Simulation summary

Formula  Symmetry  System  Theory  Remark  Result  observed
orthorhombic ordered Cs0.5Li0.5Ge  Imm2  -  PBEsol  without LO-TO splitting  highest-frequency Γ mode without LO–TO splitting 413 cm⁻¹  -
rhombohedral Cd3Hg2S2Se3  R3m  -  Stillinger-Weber (force field)  -  elastic stiffness constant C44 25.56 GPa; Voigt-Reuss-Hill Poisson ratio ν_VRH 0.287; polycrystalline longitudinal sound velocity 3.836 km/s; polycrystalline shear wave velocity 2.097 km/s; Debye temperature (elastic) 233.1 K  -
In2Al3P2As3  R3m  -1% biaxial strain in the (11-20) plane  PBEsol  -  V/N 23.6 Å³/atom  -
orthorhombic PdNi3Si4 (palladium nickel silicide)  Amm2  -  PBEsol  -  density of states N(E) averaged over approximately E_F ± 0.2 eV 0.276 states/eV per atom  -
rhombohedral Hf3N8Si3  R-3m  -  PET-MAD-S 1.6 (machine-learned potential)  without LO-TO splitting  highest-frequency Γ mode without LO–TO splitting 879 cm⁻¹  -
monoclinic CsKCr4As4 (cesium potassium chromium arsenide)  C2/m  -  PET-OMat-S (machine-learned potential)  -  V/N 21.2 Å³/atom  -
rhombohedral Nb3N2 (niobium nitride)  R-3m  +3% biaxial strain parallel to (0001)  PET-MAD-S 1.6 (machine-learned potential)  -  elastic strain energy 15.99 meV atom⁻¹; direction-averaged in-plane stress σ_ip (positive for tension) 7.114 GPa  -
CaCu5-type LaNi5  P6/mmm  -  PBE  -  density of states N(E) averaged over approximately E_F ± 0.2 eV 1.075 states/eV per atom; DOS spin polarization near E_F -14.73 %; maximum site-projected spin moment 0.248 Bohr magnetons  -
Bi  Pm-3m  at 10 GPa  LAK  doubtful  density of states N(E) averaged over approximately E_F ± 0.2 eV 0.480 states/eV per atom  -
tetragonal BaO6SnSrTi  I-4  -  PBEsol  -  formation energy from the elements -2.78 eV per atom  -
monoclinic MgGeO3 (magnesium metagermanate)  C2/m  -  PBE0  -  calculated direct band gap 5.223 eV  MgGeO3 (Pbca): optical gap = 5.68 eV (polycrystal, 295 K, diffuse reflectance)
orthorhombic GaSeTeTl  Ima2  -  WC  doubtful: it includes the strain energy of another functional's geometry  energy relative to the Fmmm ordering 0.324 meV atom⁻¹  -
tetragonal CuCd2GaS4 (copper cadmium gallium sulfide)  I-42m  -  HSE06  -  calculated band gap 1.76 eV  -
Co4B3  C2/c  +1.5% uniaxial strain along [010]  PBEsol  -  density of states N(E) averaged over approximately E_F ± 0.4 eV 0.925 states/eV per atom; DOS spin polarization near E_F -17.93 %; maximum site-projected spin moment 0.233 Bohr magnetons; elastic strain energy 1.487 meV atom⁻¹; uniaxial stress σ (positive in tension) 4.082 GPa  -
orthorhombic ordered MoS1.5Se0.5  Pmm2  +1.2% biaxial strain parallel to (010)  PBE+D3(BJ)  -  electron effective mass 0.63 m_0  -
hexagonal AsCaCdI  P-6m2  -  PBEsol  -  calculated band gap 0.00 eV  -
Ag3In4Sn  Pm  +1% uniaxial strain along [001]  PBEsol  -  longest In bond length in the first coordination shell 3.779 angstrom; average lateral strain -0.295 %  -
B1 strontium selenide  -  -  r²SCAN  -  theoretical density 4.481 g/cm3; mean NN distance 3.137 angstrom; a 6.274 angstrom; Sr-site bond length averaged over the 6 nearest neighbours 3.137 angstrom  density = 4.54 g/cm³, a = 6.234 Å (rock-salt (B1))
Fe3RhN  Pm-3m  -  r²SCAN  -  density of states N(E) averaged over approximately E_F ± 0.2 eV 0.660 states/eV per atom; DOS spin polarization near E_F -76.97 %; maximum site-projected spin moment 2.915 Bohr magnetons  -
CaMnSO2  P4/mmm  at 4 GPa  MACE-MPA-0 (machine-learned potential)  -  V/N 14.1 Å³/atom  -
SnTiS2Se2  P3m1  +1% biaxial strain in the (0001) plane  r2SCAN+rVV10  -  lowest optical phonon frequency at Γ (imaginary shown as negative) 25.67 cm⁻¹  -
ZrPtSe4 (zirconium platinum selenide)  -  atomically thin sheet  PBE  -  electron affinity 4.96 eV  -
triclinic GeN4OSeSi3  P1  -  PBEsol  -  V/N 13.1 Å³/atom  -
wurtzite beryllia  -  +1.6% biaxial strain parallel to (10-10)  Tersoff (force field)  -  elastic strain energy 5.935 meV atom⁻¹; direction-averaged in-plane stress σ_ip (positive for tension) 7.795 GPa  -
rhombohedral ordered CdS0.5Se0.5  R-3m  -  r²SCAN  -  theoretical density 6.419 g/cm3; mean NN distance 2.774 angstrom; a 3.946 angstrom; c 19.33 angstrom; Cd-site bond length averaged over the 6 nearest neighbours 2.791 angstrom  -
Lu3Mn2Pb2Ge  Cmcm  -  PBE  -  maximum site-projected spin moment 3.160 Bohr magnetons  -
trigonal In5AlN6 (indium aluminum nitride)  P31m  -  r²SCAN  -  directionally averaged hole effective mass (harmonic mean) 0.245 m_0  -
monoclinic Be2NiCdAl2 intermetallic  Pm  12 GPa  PBE  -  V/N 12.9 Å³/atom  -
Cs2Pt3S2Se2  Fmm2  -  PBEsol  -  a 6.507 angstrom; lattice parameter b 11.09 angstrom; c 13.71 angstrom; theoretical density 7.205 g/cm3; mean NN distance 2.677 angstrom; shortest Pt nearest-neighbour distance 2.341 angstrom  -
AlB2-type molybdenum diboride  -  -  PBEsol  -  formation energy from the elements -0.34 eV per atom  formation enthalpy = -96.3 kJ/mol (hexagonal, 298 K)
cubic Mg2Pb (magnesium plumbide)  Fm-3m  -  PBE  doubtful: the k-mesh, or the interpolation on it, may be too coarse  density of states N(E) averaged over approximately E_F ± 0.2 eV 0.112 states/eV per atom  -
AgBP2S6  -  atomically thin sheet, under an in-plane biaxial strain of -0.75%  PBE  -  lowest optical phonon frequency at Γ (imaginary shown as negative) 41.33 cm⁻¹  -